Calculated properties

With GFN1-xTB (tight binding), we obtain for 4H-Ge (P6$_3$/mmc) (-1.6% uniaxial deformation along [11-20]) a theoretical band gap of 0.00 eV. With r²SCAN, we obtain for Au2GeS3 (Cmc21) a theoretical band gap of 1.36 eV. With HSE06, we obtain for F1 S1 Sc1 (P4/nmm) a theoretical band gap of 1.64 eV. Calculations on Ca1 O6 Pb1 S1 (P312) with TASK yield a theoretical band gap of 2.79 eV. With optB88-vdW, we obtain for ceria (CeO$_2$) (strained +3% in shear between [001] and [110]) a theoretical band gap of 0.79 eV. In experiments on unstrained CeO2 (Fm-3m), the band gap is 3.2 eV (bulk). Calculations on Hf1 Si1 Ti1 (I4/mmm) with HSE06 yield a theoretical band gap of 0.00 eV. With HSE06, we obtain for tetragonal Cu$_2$HgI$_4$ a theoretical band gap of 1.95 eV. As measured, Cu2HgI4 (I-42m) has a band gap of 1.96 eV (film, optical measurement). Calculations on Se1 Sn1 Zn1 (P3m1) with HISS yield a theoretical band gap of 0.00 eV.